Simulation summary

| compound | symmetry | system | functional | remark | result | experiment |
|---|---|---|---|---|---|---|
| (11-20)-oriented Ti₂RhC surface | R-3m, No. 166 | 4.4 Å thick | HSE | - | calculated E_gap 0.0 eV | - |
| CrAu₈ | I4/mmm, No. 139 | point defect Pt_{Au} (next to 10 Au and 2 Cr), 1/24 substitution | MS-PBEl | doubtful | total magnetization of the cell 13.54 Bohr magnetons | - |
| BaCu₂In | R-3m, No. 166 | - | PET-OMat-S (machine-learned potential) | - | mean atomic volume 25 Å^3/atom | - |
| Ta₃Nb₄Mn | P4/mmm, No. 123 | - | SevenNet-0 (machine-learned potential) | without LO-TO splitting | highest phonon wavenumber at q = 0 (without LO–TO splitting) 218 cm^-1 | - |
| cubic BaSnO3 | Pm-3m | Ru substituting for Sn, 1 in 8 | r²SCAN | doubtful: the run may have ended in a false, metastable or unconverged electronic or spin state | energy of substitution 2.9 eV | - |
| Cd₃Zn₃Se₅Te | Cm, No. 8 | - | HSE | - | calculated largest Eg near the Fermi energy 1.671 eV; calculated highest occupied to lowest unoccupied eigenvalue gap 1.671 eV | - |
| Ag₃Br₅ | C2/m, No. 12 | - | r²SCAN | - | ρ_calc 5.351 g/cm3; avg. NN distance rNN 2.606 Å; unit-cell edge length a 11.82 Å; length of lattice vector b 6.383 Å; cell parameter along the c axis 8.334 Å; lattice parameter β (conventional cell) 134.5 degrees | - |
| (101)-oriented SrNi₄Ga₂ surface | I4/mcm, No. 140 | 13.1 Å thick | r²SCAN+rVV10 | - | electron work function 3.5 eV | - |
| orthorhombic barium disilicide | - | - | HSE | - | calculated largest Eg near the Fermi energy 1.273 eV; calculated highest occupied to lowest unoccupied eigenvalue gap 1.273 eV | band gap 1.24 eV (diffuse reflectance) |
| (101)-oriented MoCr₈ surface | I4/mmm, No. 139 | 8.1 Å thick | HSE | - | DOS within ~0.2 eV of EF 0.598 states/eV per atom | - |
| MgSnSi2O6 | - | sheet | HSEsol | - | calculated largest Eg near the Fermi energy 4.641 eV; calculated highest occupied to lowest unoccupied eigenvalue gap 4.641 eV | - |
| (100)-oriented Mg₂HfO₄ surface | C2/m, No. 12 | 21.1 Å thick | GGA-PBEsol | - | calculated E_gap 3.9 eV | - |
| Na₃TaS₄ (sodium tetrathiotantalate) | I-42m, No. 121 | point defect Ca_{Na} (site 1 of 2), 1/15 substitution | r²SCAN+D3(BJ)-ATM | - | calculated largest Eg near the Fermi energy 3.048 eV; calculated highest occupied to lowest unoccupied eigenvalue gap 0.000 eV | - |
| (110)-oriented Ta₂Pd₃ surface | I4/mmm, No. 139 | 7.9 Å thick | r²SCAN | - | electron work function 4.4 eV | - |
| Y₃Ni₂CuAl₃ | P-62m, No. 189 | - | DFT-LDA | - | DOS within ~0.2 eV of EF 0.664 states/eV per atom | - |
| BaCuSi | P2₁3, No. 198 | point defect Cs_{Ba}, 1/8 substitution | r²SCAN | - | energy of substitution 1.8 eV | - |
| Ba₂ScTiO₆ | Fm-3m, No. 225 | point defect V_{Ba}⁰, 30 atoms per supercell | r²SCAN | - | average outward relaxation of the first-neighbor shell around the defect 0.037 Å; displacement d_max of the most displaced host atom 0.071 Å | - |
| MgIrP | P2₁/c, No. 14 | - | r²SCAN | - | mean atomic volume 15 Å^3/atom | - |
| Fe₂CoPt | I-4m2, No. 119 | point defect V_{Fe}⁰ (site 2 of 2), 36 atoms per supercell | r²SCAN | - | DOS within ~0.4 eV of EF 0.704 states/eV per atom; spin polarization P close to the Fermi level -62.47 %; total magnetization of the cell 71.82 Bohr magnetons; largest on-site spin moment 3.169 Bohr magnetons | - |
| ScZr₂Zn₆ | - | (10-10) thin film, ~13 Å thick ({11-20} of the parent hexagonal lattice) | HISS | - | electron work function 4.6 eV | - |
| Sr₄FeSbO₈ | Cmmm, No. 65 | - | r²SCAN | not the ground state | calculated largest Eg near the Fermi energy 1.220 eV; calculated highest occupied to lowest unoccupied eigenvalue gap 1.220 eV | - |
| (101)-oriented Pr₂BiO₂ surface | I4/mmm, No. 139 | 3.8 Å thick | GGA-PBEsol | - | DOS within ~0.2 eV of EF 2.622 states/eV per atom; largest on-site spin moment 1.751 Bohr magnetons | - |
| Fe₄Pd₄Ni₅ | I4/m, No. 87 | - | PET-OMat-S (machine-learned potential) | without LO-TO splitting | highest phonon wavenumber at q = 0 (without LO–TO splitting) 256 cm^-1 | - |
| (110)-oriented Fe₂Ir₃Zn surface | P4/mmm, No. 123 | 5.7 Å thick | r²SCAN | - | net magnetization 1.4 μB per atom | - |